Within HSE12s, ZrCuSi (P63/mmc, no. 194) is found to have a mean density of states in a window of roughly ±0.2 eV centred on EF of 0.312 states/eV per atom.
Ba2PtO2F2 (I4/mmm, no. 139) was studied in SCAN+rVV10, where its mean density of states in a window of roughly ±0.2 eV centred on EF equals 0.354 states/eV per atom.
Within LDA, Rh6IrPt (P4/mmm, no. 123) is found to have a mean density of states in a window of roughly ±0.2 eV centred on EF of 1.294 states/eV per atom.
MnGa4 (Im-3m, no. 229) ((110) plane strained biaxially by +2%) was studied in HSE06 (remark: not the ground state), where its mean density of states in a window of roughly ±0.2 eV centred on EF equals 0.271 states/eV per atom, its spin polarisation near the Fermi level equals 45.60 % and its maximum atom-resolved spin moment equals 1.759 μ_B. As measured, MnGa4 (Im-3m) has an ordered moment of 0.8 μB (for Mn, at 1.5 K, by neutron powder diffraction, on a polycrystal).